Calculated properties

We ran DFT-LDA on the SnPdAg2 (100) surface (Pmmn, no. 59) (slab thickness = 9.4 Å) (remark: doubtful: it includes the strain energy of another functional's geometry) and found that its γ_surf is 1.21 J/m^2.
We ran DFT (PBEsol) on a neutral interstitial C atom (C_i) in Ni2CoSi6 (Immm, no. 71) (36-atom host supercell) and found that its maximum host-atom displacement is 0.626 Å.
When the In3La (111) surface (Pm-3m, no. 221) (slab thickness = 5.4 Å) is calculated with DFT (PBE), the calculated band gap Eg is 0.00 eV. Measurements on bulk In3La (Pm-3m) find a band gap of 0 eV (a metal, no gap).
We ran DFT (PBE) on the (110) surface of rock-salt YN (Fm-3m) (6.9 Å film) and found that its average nearest-neighbor distance is 2.234 Å, its z_max − z_min of the slab's atomic positions is 4.987 Å and its minimum distance between any two atoms is 2.227 Å.
We ran DFT (PBE) on Cl substituting for Se (Cl_Se) (site 2 of 4) in Pd3PtTe4Se4 (P3m1, no. 156) (1/12 substitution) and found that its cell parameter a is 3.949 Å, its lattice parameter c is 20.45 Å, its mean distance between the dopant and its 3 nearest neighbours is 2.717 Å and its change in average atomic volume is 0.716 %.
When In2Al3As5 (Imm2) is calculated with PET-OMAD-S+D3(BJ) (machine-learned potential), the compression modulus is 66 GPa.
When a neutral vacancy on the C sublattice (V_C) in Ti3CN2 (P-3m1, no. 164) (vs. pure elements, 24 atoms/cell) is calculated with DFT (r2SCAN), the formation enthalpy is 1.44 eV.
We ran DFT (r2SCAN) on the TlScS2 (11-20) surface (P6_3/mmc, no. 194) (slab thickness = 5.6 Å) and found that its average nearest-neighbor distance is 2.604 Å, its z_max − z_min of the slab's atomic positions is 4.904 Å and its minimum distance between any two atoms is 2.440 Å.
We ran DFT (PBE) on a two-dimensional crystal of InSbSe3 and found that its calculated band gap Eg is 0.73 eV.
We ran DFT (PBE) on Bi2ScNaSb2 (Amm2, no. 38) and found that its electronic DOS in a window of about ±0.4 eV centered on the Fermi energy is 0.435 states/eV per atom.
When the AlScN2 (11-20) surface (P3m1, no. 156) (slab thickness = 8.3 Å) is calculated with vdW-DF-C09, the ionization potential is 4.23 eV.
When Ga2TeSe (P6_3mc, no. 186) is calculated with DFT-LDA, the average electron effective mass is 0.08 m₀.
We ran DFT (r2SCAN) on the AlSrGe (11-20) surface (P-6m2, no. 187) (slab thickness = 10.8 Å) and found that its electronic DOS in a window of about ±0.2 eV centered on the Fermi energy is 0.387 states/eV per atom.
We ran DFT-LDA on the (11-20) surface of TiS (P-6m2) (9.7 Å film) and found that its electron work function is 3.91 eV.
We ran DFT (PBEsol) on the GaIn2Sb3 (100) surface (Imm2, no. 44) (slab thickness = 9.0 Å) and found that its CBM depth below vacuum is 3.92 eV.
When a sheet of HfSnS4 (C2/m) (3 layers) is calculated with PW91, the CBM depth below vacuum is 6.38 eV.
We ran DFT (PBEsol) on the (110) surface of W5Re2 (C2/m) (4.3 Å film) and found that its electronic DOS in a window of about ±0.2 eV centered on the Fermi energy is 1.003 states/eV per atom.
When the CdCaF4 (11-20) surface (R-3m, no. 166) (slab thickness = 3.8 Å) is calculated with DFT (PBEsol), the γ_surf is 0.51 J/m^2.
When a neutral vacancy on the Ga sublattice (V_Ga) in gallium antimonide (GaSb) (32-atom host supercell) is calculated with HSEsol, the total magnetization of the cell is 3 μ_B and the largest local magnetic moment (spin contribution) is 0.198 μ_B.
When MoGe2 (Pnma) is calculated with DFT (r2SCAN), the electronic DOS in a window of about ±0.4 eV centered on the Fermi energy is 0.120 states/eV per atom.
We ran PET-MAD-S 1.6 (machine-learned potential) on YScAl3N5 (Imm2) (remark: doubtful: the cell and its end members may not have kept one structure) and found that its ΔH_mix relative to YSc4N5 (Immm) and YAl4N5 (Immm) is 73.08 meV per atom.
When L12 Ir3Sc (Pm-3m, no. 221) is calculated with DFT (PBEsol), the calculated band gap Eg is 0.00 eV.
When the Pt2TaSc (010) surface (Amm2, no. 38) (slab thickness = 8.7 Å) is calculated with DFT (PBE), the electron work function is 3.88 eV.
When the (11-20) surface of InGaS3 (R3c) (6.4 Å film) is calculated with DFT (PBEsol), the γ_surf is 0.40 J/m^2.
We ran DFT (PBEsol) on the (010) surface of TaNbAl6 (C2/m) (3.8 Å film) and found that its average nearest-neighbor distance is 2.651 Å, its z_max − z_min of the slab's atomic positions is 1.921 Å and its minimum distance between any two atoms is 2.623 Å.
When rock-salt SrTe (Fm-3m) is calculated with r2SCAN0, the calculated band gap Eg is 3.34 eV. In the lab, SrTe (Fm-3m) shows a smallest direct gap of 3.6 eV (optical spectroscopy).
When a neutral N interstitial in Ti2N2O (Cmc21) (30-atom cell, from the pure elements) is calculated with DFT-LDA (remark: doubtful: it includes the strain energy of another functional's geometry), the formation enthalpy is 1.74 eV.
When TiNbSi4 (P21/m) is calculated with WC, the cell volume per atom is 14.5 Å³/atom.
We ran PBE+D3 on a neutral interstitial C atom (C_i) in laitakarite (Bi4Se3) (R-3m, no. 166) (28-atom supercell, Se-rich conditions) and found that its formation enthalpy is 4.12 eV.
We ran DFT (PBEsol) on Ga2NP (P3m1) and found that its electronic DOS in a window of about ±0.4 eV centered on the Fermi energy is 0.078 states/eV per atom, its G_VRH is 56.09 GPa, its Hill-averaged Young's modulus is 144.2 GPa, its stiffness matrix element C11 is 178.5 GPa, its stiffness matrix element C12 is 81.24 GPa and its stiffness matrix element C13 is 59.58 GPa.
We ran DFT (PBEsol) on the (010) face of zirconium dioxide (ZrO2) (Pnma, no. 62) (slab thickness = 3.4 Å) and found that its ionization potential is 7.21 eV.
When a two-dimensional crystal of GeBrI (P3m1, no. 156) (3L) is calculated with HSE06@PBE, the calculated minimum direct band gap is 2.559 eV.